Simulation summary

| crystal | space group | system | theory | result | measured |
|---|---|---|---|---|---|
| cubic Pr₃YN₄ | #217 | - | DFT (r2SCAN) | V/N 17.0 A^3/atom | - |
| Cd2Nb2O7 | Fd-3m | - | DFT (r2SCAN) | compression modulus 165 GPa | - |
| orthorhombic LaTa₂O₆ | #62 | - | DFT (r2SCAN) | formation energy per atom -3.29 eV per atom | - |
| rhombohedral Ag₃Cd₃Ga₁₁Te₂₀ | #146 | temperature: 300 | Boltzmann equation in r²SCAN+rVV10 | r2SCAN BTE lattice thermal conductivity at room temperature, averaged over x, y and z 0.20 W/m-K; r2SCAN BTE phonon thermal conductivity κph in the direction of poorest heat conduction at room temperature 0.18 W/m-K; highest-to-lowest directional ratio of lattice thermal conductivity κl at room temperature obtained by solving the BTE with r2SCAN force constants 1.36; mean relative phonon linewidth at room temperature (dispersion-corrected r2SCAN) 7.2 %; proportion of κ_lat due to interband phonon tunnelling at room temperature (r2SCAN with vdW interactions) 67 % | - |
| Bi12SnO20 | I23 | - | hybrid DFT (HSE06) | calculated band gap Eg 3.64 eV | band gap = 2.86 eV (powder, 295 K, diffuse reflectance) |
| tetragonal YB₂C₂ | #140 | spin-orbit: if heavy | phonons alone in r²SCAN, at 300 K | phonon-limited electrical resistivity at room temperature 14.83 micro-ohm cm; electronic mean free path ℓ at room temperature from r²SCAN, with any spin–orbit coupling correction included 10.5 nm | - |
| Ni2Ir2Cu | C2/m | - | r²SCAN+rVV10 | density 15.39 g/cm³; decomposition energy (negative if stable) 82 meV/atom; cohesion energy 5.76 eV per atom; density of states at the Fermi energy 1.05 per eV per atom | - |
| tetragonal YNi₄As₂ | #136 | - | DFT (r2SCAN) | density 8.11 g/cm³; decomposition energy (negative if stable) 9 meV/atom; cohesion energy 4.70 eV per atom; density of states at the Fermi energy 0.69 per eV per atom | - |